Computed values

Compound, Space group, System, Theory, Remark, Result, observed
SrSi2, "P-3m1, trigonal", -, PBEsol+D3(BJ), doubtful: it includes the strain energy of another functional's geometry, formation energy -0.47 eV/atom, "SrSi2 (I41/amd): formation enthalpy -120.9 kJ/mol (298 K, Knudsen effusion mass spectrometry and weight loss)"
Ga7P3As4, "R3m, rhombohedral", -, r²SCAN+rVV10, doubtful: it includes the strain energy of another functional's geometry, formation energy -0.46 eV/atom, -
CsGaGeBrCl5, P1, -, HSE12s, -, computed smallest direct gap 4.127 eV, -
diamond (C), -, +2.4% axial strain along [111] at fixed cross-section, r2SCAN, -, computed smallest direct gap 5.253 eV, "unstrained C (diamond, Fd-3m): smallest direct gap 7.3 eV (298 K)"
Mn2N, P63/mmc, +3.6% biaxial strain in the (0001) plane, MACE-MPA-0 (machine-learned potential), -, volume 9.8 Å³/atom, -
Sn2CdAs2, "R-3m, rhombohedral", -, r²SCAN+rVV10+SOC, -, volume 24.2 Å³/atom, -
In4Cu2SbPSe4, "C222, orthorhombic", -, BEEF-vdW, -, bulk modulus 46 GPa, -
MgK2SiS4, "I-42m, tetragonal", -, r2SCAN, -, volume 23.5 Å³/atom, -
CsCl-type MgAu, -, -, HSE06, without LO-TO splitting, highest zone-center phonon 197 cm-1, -
Ba2Te2SeS, "P1, triclinic", +1.2% isotropic strain within the (001) plane, HSE06, without LO-TO splitting, highest zone-center phonon 314 cm-1, -
V4SiS8, F-43m, on the lattice of V4SiSe8, LDA, -, magnetic moment 0.15 μB/atom, -
HgAg2Cl2Br2, "C2, monoclinic", applied [001]–[010] shear of +3.38%, r2SCAN, -, lowest optical phonon at the zone centre (negative if imaginary) 15.61 cm⁻¹; mean electronic relative permittivity 3.893; long-wavelength refractive index (mean over directions) 1.973, -
SrCoO6Br, P312, "+1% uniaxial strain along [0001], other dimensions held", r2SCAN, -, "energy relative to the unstrained cell 0.586 meV/atom; uniaxial stress, positive in tension 1.507 GPa", -
SrKAs, "F-43m, cubic", -, GW (G₀W₀@HSE06), -, computed smallest direct gap 2.548 eV, -
tungstenite (WS2), "P6_3/mmc, hexagonal", at 6 gigapascals, r²SCAN+D3(BJ), -, volume 16.5 Å³/atom, WS2 (P63/mmc) at ambient pressure: volume 17.68 Å³/atom (diffraction)
CsCaSCl, "R3m, rhombohedral", -, DD-PBE0, -, computed smallest direct gap 5.225 eV, -
MoTa, "Fd-3m, cubic", -, r2SCAN, -, density of states within about 0.2 eV of the Fermi level 0.702 states/eV per atom; mean Fermi velocity 6.814 10⁵ m/s; shear modulus (Hill average) 59.26 GPa; Young's modulus (Hill average) 164.2 GPa; elastic constant C11 364.4 GPa; elastic constant C12 174.4 GPa, -
Mo2SSeTe2, "R3m, rhombohedral", -2.4% isotropic strain within the (0001) plane, rVV10, -, lowest optical phonon at the zone centre (negative if imaginary) 24.75 cm⁻¹, -
ordered Ga0.5Al0.5P, "P-4m2, tetragonal", -0.8% isotropic strain within the (110) plane, r2SCAN, -, lowest optical phonon at the zone centre (negative if imaginary) 102.8 cm⁻¹; mean lattice thermal conductivity at 300 K 48.13 W/(m K); lattice thermal conductivity across the c axis at 300 K 54.54 W/(m K); lattice thermal conductivity along the c axis at 300 K 35.30 W/(m K); mean lattice thermal conductivity at 300 K with a single isotope of each element 49.59 W/(m K), -
AlInSc2N4, "Pm, monoclinic", under uniaxial strain of -1% in the [010] direction, r2SCAN, -, static dielectric constant 12.0, -
Zn5Ta, "P-62m, hexagonal", -, PBEsol, -, lowest optical phonon at the zone centre (negative if imaginary) 94.10 cm⁻¹, -
GaCuAgIr, "F-43m, cubic", -, LDA, -, density of states within about 0.2 eV of the Fermi level 0.358 states/eV per atom; mean Fermi velocity 7.535 10⁵ m/s, -
NbSi, "Pnma, orthorhombic", -, PET-OMAD-S (machine-learned potential), -, formation energy -0.69 eV/atom, -
Zn3Sr, "R-3m, rhombohedral", -, PBEsol, without LO-TO splitting, highest zone-center phonon 202 cm-1, -
RuHf2Ta2, "I4/mmm, tetragonal", -, r2SCAN, without LO-TO splitting, highest zone-center phonon 189 cm-1, -
Sc2N, "I4_1/amd, tetragonal", -, r2SCAN, -, lattice constant a 4.455 Å; lattice constant c 9.658 Å; density 3.602 g/cm³; mean distance to the nearest neighbour 2.234 Å, -
Mg2SiGeSb4, "I-4, tetragonal", -, HSE06, -, computed band gap 1.09 eV, -
Mg2Zn2S3Te, R3m, +0.75% biaxial strain in the (0001) plane, r2SCAN, without LO-TO splitting, highest zone-center phonon 393 cm-1, -
Ruddlesden-Popper Sr2TiO4, I4/mmm, -, r2SCAN, -, lowest optical phonon at the zone centre (negative if imaginary) 118.2 cm⁻¹; mean lattice thermal conductivity at 300 K 6.689 W/(m K); lattice thermal conductivity across the c axis at 300 K 7.241 W/(m K); lattice thermal conductivity along the c axis at 300 K 5.586 W/(m K); mean lattice thermal conductivity at 300 K with a single isotope of each element 6.717 W/(m K), "Sr2TiO4 (I4/mmm): thermal conductivity 2.9 W/(m K) (film, 200 nm, along c, 295 K, time-domain thermoreflectance)"
K2NaNbSe4, I-42m, -, PBEsol, -, volume 28.9 Å³/atom, -
GaAlFe6Si4, "I4/mmm, tetragonal", +3% axial strain along [001] at fixed cross-section, HSEsol, -, "density of states within about 0.4 eV of the Fermi level 0.190 states/eV per atom; energy relative to the unstrained cell 13.34 meV/atom; uniaxial stress, positive in tension 13.42 GPa", -
AcMgSiBr, "R-3m, rhombohedral", -, rVV10, -, formation energy -1.05 eV/atom, -